DFT results

Within r²SCAN, orthorhombic cesium gallium oxide CsGaO₂ (space group Immm, #71) is found to have a formation energy per atom of -1.89 eV per atom. tetragonal OsPdPt₇Pb intermetallic (space group I4/mmm, #139) was studied in r²SCAN, where its average volume per atom equals 15.8 Å³/atom. Within r2SCAN+rVV10, hexagonal europium copper arsenide EuCuAs (space group P6₃/mmc, #194) is found to have a bulk elastic modulus of 74 GPa. ThInSn (space group I41/amd) was studied in GGA-PBE, where its D_calc equals 9.22 g/cm^3, its energy above the convex hull of competing phases equals 19 meV atom⁻¹, its cohesive energy Ec equals 4.37 eV per atom and its DOS(EF) equals 0.74 per eV per atom. triclinic lanthanum iron oxide La₄Fe₃O₁₂ (space group P1̄, #2) was studied in r²SCAN, where its total magnetic moment per atom equals 0.00 μB per atom. (BCl3)(BrCl) (space group Cm) was studied in r2SCAN+D4, where its total magnetic moment per atom equals 0.00 μB per atom. orthorhombic lanthanum nickel telluride La₅Ni₂Te₂ (space group Cmcm, #63) was studied in GGA-PBE, where its average volume per atom equals 28.8 Å³/atom. Within constrained RPA (on r2SCAN's bands without spin), orthorhombic CuHBr₂F (space group Pnma, #62) (bands: r2scan) is found to have a cRPA Hubbard U for the frontier d bands of 2.1 eV, a cRPA U/W ratio of the frontier d bands of 1.32 and an energy cost of moving an electron between two ions divided by the hopping broadening of its orbitals of 1.48. tetragonal K₂Ga₃ intermetallic (space group I4/mmm, #139) was studied in r²SCAN, where its D_calc equals 3.49 g/cm^3, its energy above the convex hull of competing phases equals -22 meV atom⁻¹ and its cohesive energy Ec equals 2.27 eV per atom. rhombohedral silver rhodium fluoride AgRhF₆ (space group R3̄, #148) was studied in r2SCAN+rVV10 (remark: the magnetic order is undecided), where its total magnetic moment per atom equals 0.25 μB per atom. Experiment gives LiCrTe2 (P-3m1) an ordered moment of 3.09 μB (for Cr, 1.8 K, neutron powder diffraction). Within r²SCAN, trigonal lithium chromium telluride LiCrTe₂ (space group P3̄m1, #164) is found to have a maximum magnetic moment on an individual atom of 3.21 μB, a spontaneous magnetization of 0.00 T and an energy by which FM order is favored over the best competing order of -3 meV per magnetic atom. orthorhombic chromium monogermanide (space group Amm2, #38) was studied in r²SCAN, where its total magnetic moment per atom equals 0.00 μB per atom. Rb2NaLuF6 (space group C2/m) was studied in r²SCAN, where its formation energy per atom equals -3.58 eV per atom. Within r²SCAN, LuHfAsSe (space group R3m) is found to have a total magnetic moment per atom of 0.00 μB per atom. Ti3PbH (space group Pm-3m) was studied in GGA-PBEsol, where its formation energy per atom equals -0.28 eV per atom. doubly ordered perovskite NaYNiWO₆ was studied in r2SCAN+U, where its D_calc equals 6.60 g/cm^3 and its energy above the convex hull of competing phases equals 8 meV atom⁻¹. Within r2SCAN+rVV10, CuRhNb2O8 (space group Imm2) is found to have a total magnetic moment per atom of 0.17 μB per atom. trigonal ordered Cs₀.₅K₀.₅H (space group P3m1, #156) was studied in r2SCAN+rVV10, where its average volume per atom equals 31.0 Å³/atom. rhombohedral niobium vanadium fluoride NbVF₇ (space group R3, #146) was studied in r2SCAN+U, where its maximum magnetic moment on an individual atom equals 2.20 μB, its spontaneous magnetization equals 0.29 T and its energy by which FM order is favored over the best competing order equals 1 meV per magnetic atom. cubic potassium neptunium oxide KNpO₃ (space group Pm3̄m, #221) was studied in GGA-PBE, where its maximum magnetic moment on an individual atom equals 1.84 μB, its spontaneous magnetization equals 0.29 T, its absolute spin polarisation at the Fermi level equals 100 % and its energy by which FM order is favored over the best competing order equals 50 meV per magnetic atom. cubic ordered Cs₀.₅Rb₀.₅NbCl₃ (space group Fm3̄m, #225) was studied in r²SCAN, where its formation energy per atom equals -1.63 eV per atom. triclinic potassium palladium oxide K₃PdO₃ (space group P1̄, #2) was studied in r²SCAN, where its average volume per atom equals 17.8 Å³/atom. cubic TaMnCo₂ intermetallic (space group Fm3̄m, #225) was studied in r²SCAN, where its average volume per atom equals 13.2 Å³/atom. rhombohedral potassium nickel sulfide KNi₂S₃ (space group R3̄m, #166) (element: Ni) was studied in PBEsol, harmonic, where its lowest non-acoustic phonon frequency at Γ using the PBEsol functional (negative values denote imaginary modes) equals 56 cm⁻¹, its ω_max(Γ) (PBEsol, no NAC) equals 383 cm⁻¹, its PBEsol frequency of the softest cell-doubling mode (negative values denote imaginary modes) equals 23 cm⁻¹, its GGA-PBEsol frequency of the leading phonon instability (negative, 0 if absent) equals 0 cm⁻¹, its ω_max (PBEsol phonons) equals 383 cm⁻¹ and its average phonon frequency (PBEsol) equals 226 cm⁻¹.